Calculated properties

Fe-Pt-Ni compound FePtNi₆ [P4/mmm], (001)-plane biaxial strain: +4.5%, cell clamped out of plane | PBEsol | density of states within about 0.2 eV of the Fermi level 1.348 states/eV per atom | spin polarisation near the Fermi level -68.48 % | largest spin moment on one atom 2.911 μB | energy relative to the unstrained cell 60.70 meV/atom | mean in-plane stress, positive in tension 17.48 GPa
tetragonal tungsten disilicide, -2% [100] uniaxial strain | LAK | density of states within about 0.2 eV of the Fermi level 0.070 states/eV per atom | energy relative to the unstrained cell 7.106 meV/atom | uniaxial stress, positive in tension -8.553 GPa
cadmium lithium germanide Cd₂LiGe [F4̄3m], external pressure of 4.5 GPa | r2SCAN | density of states within about 0.2 eV of the Fermi level 0.338 states/eV per atom | mean Fermi velocity 10.06 10⁵ m/s
HgPtSeTe [P4/mmm] | r2SCAN | density of states within about 0.2 eV of the Fermi level 0.474 states/eV per atom | mean Fermi velocity 9.079 10⁵ m/s
antimony [Pm3̄m] | rSCAN (remark: doubtful) | density of states within about 0.2 eV of the Fermi level 0.474 states/eV per atom
Ti-Mn-Sn compound Ti₃Mn₃Sn₂ [P6̄m2], +1% [0001] uniaxial strain | PBEsol (remark: doubtful) | density of states within about 0.2 eV of the Fermi level 1.331 states/eV per atom | spin polarisation near the Fermi level -21.25 % | largest spin moment on one atom 2.595 μB
L10 FeNi | PBEsol | density of states within about 0.2 eV of the Fermi level 0.645 states/eV per atom | mean Fermi velocity 4.547 10⁵ m/s | spin polarisation near the Fermi level -31.27 % | largest spin moment on one atom 2.535 μB; vs experiment: FeNi (alloy, Fm-3m): ordered moment = 2.6 μB (for Fe, neutron diffuse scattering)
Ti-Ta-Ru-Cu compound TiTaRuCu [P4mm] | r2SCAN | density of states within about 0.2 eV of the Fermi level 0.563 states/eV per atom | mean Fermi velocity 2.744 10⁵ m/s